We ran DFT-r2SCAN on ZrPdP (P-62m) (remark: doubtful) and found that its phonon contribution to the basal-plane electrical resistivity at room temperature is 168.8 micro-ohm cm, its c-axis electron-phonon resistivity at room temperature is 118.0 micro-ohm cm, its EPC constant λ is 1.217 and its electronic mean free path ℓ at room temperature is 1.441 nm.

We ran MACE-MPA-0+D3(BJ) (machine-learned potential) on Ba3Y4O9 (R-3) and found that its bulk modulus is 106 GPa.

When alpha-TeO2 (-2% isotropic strain within the (110) plane) is calculated with DFT-PBEsol (remark: without LO-TO splitting), the highest optical phonon frequency at Γ is 720 cm-1. Experiment gives unstrained TeO2 (alpha-TeO2 tetragonal, P41212) a highest zone-centre phonon of 784 cm⁻¹ (single crystal, polarized Raman).

We ran DFT-HSE06 on RbKTl2Br3Cl (Pm) and found that its frequency of the highest optical mode at Γ in the computed cell is 115.1 cm-1 and its RbKTl2Cl4–RbKTl2Br4 mixing energy (P2/m endmembers as reference) is 3.525 meV atom⁻¹.

We ran PET-OMAD-S (machine-learned potential) on cubic TiS2 and found that its bulk modulus is 49 GPa. Experiment gives TiS2 (P-3m1) a bulk modulus of 45.9 GPa (by x-ray diffraction under pressure).

We ran PET-OMat-S+D3(BJ) (machine-learned potential) on Ga3AlN2P2 (Cm) and found that its volume per atom is 15.2 A^3/atom.

We ran DFT-HSE06 on In3AlNP3 (Cm) and found that its theoretical VBM–CBM gap is 0.19 eV.

When Ca2SnGeP4 (I-4) is calculated with PET-MAD-S 1.6 (machine-learned potential), the volume per atom is 25.1 A^3/atom.